Calculated properties

Crystal, Symmetry, System, Theory, Remark, Result, expt.
KLiSe, "P4/nmm, No. 129", -, GGA-PBEsol, -, density 2.907 g/cm³; mean distance to the nearest neighbour 2.851 Å; lattice constant a 4.458 Å; lattice constant c 7.186 Å; mean distance from the Se site to its 4 nearest neighbours 2.625 Å, "a = 4.517, c = 7.241 Å (Guinier X-ray powder diffraction)"
2H-LiNbS2, "P63/mmc, No. 194", "ε_[0001] = -1%, uniaxial", HSE06, -, calculated band gap 1.14 eV, -
Ta3NbC2, "P3m1, No. 156", -, GGA-PBEsol, -, shear modulus (Hill average) 135.6 GPa; Young's modulus (Hill average) 347.0 GPa; elastic constant C11 477.1 GPa; elastic constant C12 162.8 GPa; elastic constant C13 144.6 GPa; elastic constant C33 502.2 GPa, -
defect chalcopyrite HgGa2S4, I-4, -, GGA-PBEsol, without LO-TO splitting, highest zone-center phonon frequency 359 cm-1, -